First-principles data

compound & symmetry & case & functional & calculated band gap [eV] & measured \\
\hline
LiZnPS4 & I-4 & - & PBE0@PBE & 4.57 & band gap 3.38 eV (powder, optical gap) \\
KScHf$_{2}$O$_{6}$ & No. 38 & - & PBE+U & 3.44 & - \\
Ti$_{3}$C$_{2}$Ge & No. 194 & pressurized to 3 GPa & DFT (r2SCAN) & 0.00 & Ti3C2Ge (MAX phase, P63/mmc) at ambient pressure: band gap 0 eV (a metal, no gap) \\
W$_{2}$Mo$_{2}$Se$_{7}$Te & No. 156 & - & GFN1-xTB (tight binding) & 0.84 & - \\
CuAlNF & No. 156 & - & HSEsol & 2.24 & - \\
Zn$_{3}$Ge$_{3}$P$_{4}$F$_{4}$ & No. 44 & - & DFT-PBE & 0.00 & - \\
ferroelectric LiNbO3 & R3c & - & HSE06@PBE & 5.45 & optical gap 3.79 eV \\
elemental silicon & No. 12 & - & PBE0@PBE & 1.37 & Si (diamond cubic, Fd-3m): band gap 1.1 eV \\
HfMo2N3 & P-3m1 & - & AM05 & 0.00 & - \\
CdZnS2 & P3m1 & -4.5% biaxial strain in the (0001) plane, other dimensions held & DFT (LDA) & 1.24 & - \\
SnGe$_{3}$SSe$_{3}$ & No. 6 & - & rev-vdW-DF2 & 0.61 & - \\
Sn2Ge3 & Cm & - & r²SCAN+rVV10 & 0.00 & - \\